{"compound": "trigonal ordered Cd0.25Zn0.75Se0.25S0.25Te0.5", "space_group": "P3m1, no. 156", "system": "m/n superlattice, m = 2, n = 2", "method": "DFT-LDA", "mean atomic volume [Å^3/atom]": 24.8}
{"compound": "hexagonal C3N3Nb2Ta4", "space_group": "P-62m, no. 189", "system": "m/n superlattice, m = 2, n = 2", "method": "DFT (PBEsol)", "crystallographic density Dx [g/cm3]": 12.48, "⟨dNN⟩ [Å]": 2.209, "a [Å]": 5.156, "lattice parameter c [Å]": 11.41, "average bond length from N to its 6 closest atoms [Å]": 2.238, "average bond length from C to its 6 closest atoms [Å]": 2.230}
{"compound": "PtSeTe", "system": "nanosheet, bilayer, one layer rotated by 180°, Te directly above Te", "method": "PBE+D3(BJ)", "interlayer binding energy of the bilayer [J m-2]": 0.579}
{"compound": "MoSTe", "system": "nanosheet, parallel bilayer, Te-on-S stacking", "method": "r2SCAN+rVV10", "remark": "doubtful", "workfunction [eV]": 6.04}
{"compound": "rhombohedral Bi2FeO6Ru", "space_group": "R3, no. 146", "system": "m/n superlattice, m = 1, n = 1", "method": "PBE+U", "remark": "doubtful: the average over energy may be far from the value at the Fermi level itself, and can even change the other way", "near-Fermi-level density of states (DOS, window half-width ≈ 0.4 eV) [states/eV per atom]": 0.373}
{"compound": "orthorhombic S2Se2SnZr", "space_group": "Cmmm, no. 65", "system": "m/n superlattice, m = 1, n = 1", "method": "DFT (PBEsol)", "average bond length from Se to its 3 closest atoms [Å]": 2.647}
{"compound": "tetragonal BiLiS2", "space_group": "P4/mmm, no. 123", "method": "vdW-DF-C09", "ΔHf [eV per atom]": -0.87}
{"compound": "CsCl-type cesium iodide", "method": "DFT-LDA", "electron band mass [m_e]": 0.26, "measured": "electron mass = 0.96 m_e (CsCl type, polaron mass)"}
{"compound": "BiS3Sb", "system": "nanosheet, 180°-twisted bilayer, S-on-Bi stacking", "method": "PBE+D3(BJ)", "interlayer binding energy of the bilayer [J m-2]": 0.336}
{"compound": "cubic NbW", "space_group": "Pm-3m, no. 221", "system": "m/n superlattice, m = 1, n = 1", "method": "r2SCAN+D3(BJ)-ATM", "mean atomic volume [Å^3/atom]": 16.7}
{"compound": "fcc technetium", "method": "PET-OMat-S (machine-learned potential)", "mean atomic volume [Å^3/atom]": 14.5, "measured": "Tc (P63/mmc): volume = 14.30 Å³/atom (diffraction)"}
{"compound": "cubic AgNi2Sn", "space_group": "Fm-3m, no. 225", "method": "DFT (PBE)", "near-Fermi-level density of states (DOS, window half-width ≈ 0.4 eV) [states/eV per atom]": 0.554}